formula, symmetry, case, functional, remark, result, lab value
Sr2SnO4, "P4_2/ncm, #138", "point defect Zn_Sn, 1/4 substitution", HSE06, -, calculated width of the largest electronic gap close to EF 2.461 eV; calculated highest occupied to lowest unoccupied eigenvalue gap 0.883 eV; net spin magnetic moment per cell 2 Bohr magnetons; maximum spin magnetic moment on a single atom 0.721 Bohr magnetons, "undoped Sr2SnO4 (Cmce): optical gap 4.6 eV (roughly, at an unstated temperature, by optical absorption)"
Mg2CdZnS4, "P3m1, #156", "neutral point defect Va_S (site 4 of 8), supercell of 48 atoms", optPBE-vdW, -, calculated width of the largest electronic gap close to EF 1.550 eV; calculated highest occupied to lowest unoccupied eigenvalue gap 1.550 eV, -
Lu2TaNbO8, "P2, #3", "neutral point defect Va_O (site 4 of 4), supercell of 24 atoms", r2SCAN, -, calculated width of the largest electronic gap close to EF 2.834 eV; calculated highest occupied to lowest unoccupied eigenvalue gap 0.965 eV, -
Na2CoF2Cl2, "C2/m, #12", -, TASK, doubtful, calculated width of the largest electronic gap close to EF 1.020 eV, -